DFT results

formula & symmetry & system & theory & remark & result & experimental value \\
\hline
MgNd2Ni2 & P4/mbm & (100) surface plane, 3.7 Å thick film & PBEsol+SOC & doubtful: differences from other cells or methods may come from unequal k-meshes, smearings or other settings & maximum absolute local orbital moment 2.390 μ_B & - \\
In4GaAl2P7 & Imm2 & S at the P position (SP) (site 3 of 7), site fraction 1/14 & MACE-MPA-0 (machine-learned potential) & - & substitution energy E_sub -0.26 eV & - \\
Mg2Pd3Sn & P-3m1 & (11-20) surface plane, 11.3 Å thick film & r2SCAN & - & mean distance to the closest neighbouring atom 2.694 Å; slab thickness d between the centres of the outermost atoms 9.315 Å; shortest interatomic distance 2.608 Å & - \\
MgGeAs2 & I-42d & Si substituting for Ge, 1 in 8 & PBEsol & - & substitution energy E_sub -0.22 eV & - \\
BaTaNO2 & Imma & - & vdW-DF3-opt1 & - & electron effective mass 0.32 mₑ & - \\
Cs2AuCdO & P2_1/m & (010) surface plane, 7.3 Å thick film & r2SCAN & - & mean distance to the closest neighbouring atom 2.464 Å; slab thickness d between the centres of the outermost atoms 6.398 Å; shortest interatomic distance 2.033 Å & - \\
Hf4VC5 & I4/mmm & - & vdW-DF3-opt2 & - & N(E) within ~0.2 eV of EF 0.301 states/eV per atom & - \\
Ni3Au3Te8 & R-3m & Bi at the Au position (BiAu) (6-fold site), site fraction 1/6 & SOGGA & - & N(E) within ~0.4 eV of EF 0.595 states/eV per atom & - \\
Rb4In2S5 & P-1 & Hg at the In position (HgIn) (site 2 of 2), site fraction 1/8 & DD-r2SCANH & - & calculated width of the largest electronic gap close to EF 2.663 eV; net μ_spin per cell 1 μ_B; maximum spin magnetic moment on a single atom 0.222 μ_B & - \\
Rh3Ga & I4/mmm & (100) surface plane, 3.8 Å thick film & LDA & - & E_vac − EF 5.24 eV & - \\
MgZr3Ir2NiAl2 & Amm2 & - & HISS & - & calculated VBM–CBM gap 0.00 eV & - \\
ordered Mg0.625Zn0.375O & P3m1 & neutral O vacancy (VO) (site 1 of 8), 48-atom host supercell, chemical potentials taken from the elemental phases & r2SCAN & - & energy of formation 4.75 eV & - \\
CaMg2Y3 & P4/mmm & - & PET-OMAD-S (machine-learned potential) & - & second-order elastic constant C44 30.23 GPa; VRH Poisson's ratio 0.261; longitudinal sound speed in the polycrystalline material 4.128 km/s; polycrystalline transverse sound velocity 2.348 km/s; elastic-constant Debye temperature TD 251.5 K & - \\
OsTe2 & Pnnm & - & MACE-MPA-0 (machine-learned potential) & - & mean atomic volume 23.4 Å3/atom & OsTe2 (Pa-3): volume = 21.81 Å³/atom (diffraction) \\
CrGa2S4 & P-3m1 & two-dimensional (2D) nanosheet, 1-layer & HSE06 & - & magnetic moment per atom 0.57 μ_B/atom & - \\
hexagonal LaH3O3 & P63/m & neutral O interstitial, 28-atom cell & r2SCANh & - & calculated width of the largest electronic gap close to EF 5.272 eV; calculated occupied-unoccupied gap 5.272 eV & - \\
ordered Ga0.25Al0.75As & Cm & Ge at the Ga position (GeGa) (site 1 of 2), site fraction 1/4 & PBEsol & - & substitution energy E_sub 1.31 eV & - \\
Pd3CuGa2 & P4/mmm & (110) surface, 8.8 Å film & PET-OMat-S (machine-learned potential) & - & surface formation energy 0.91 J/m2 & - \\
HfZrV2Se8 & C2/m & - & rVV10 & - & magnetic moment per atom 0.19 μ_B/atom & - \\
CaAg2Ga & R-3m & (10-10) surface, 3.9 Å film & PBEsol & - & E_vac − EF 3.33 eV & - \\
RuO3 & P6322 & P substituting for O, 1 in 18 & PBEsol & - & N(E) within ~0.4 eV of EF 0.495 states/eV per atom & - \\
silver astatide & F-43m & (110) surface plane, 14.1 Å thick film & r2SCAN+D3(BJ) & doubtful: the cells may differ in a second way, such as a distortion that only some of them made, so their differences needn't come from the stated change & CBM depth below vacuum 4.52 eV & - \\
rock-salt ZrN & Fm-3m & (001) surface, 9.1 Å film & r2SCAN & - & mean distance to the closest neighbouring atom 2.223 Å; slab thickness d between the centres of the outermost atoms 6.951 Å; shortest interatomic distance 2.151 Å & - \\
AuSn2Sb & R3m & (11-20) surface, 6.2 Å film & HSEsol & - & calculated VBM–CBM gap 0.00 eV & - \\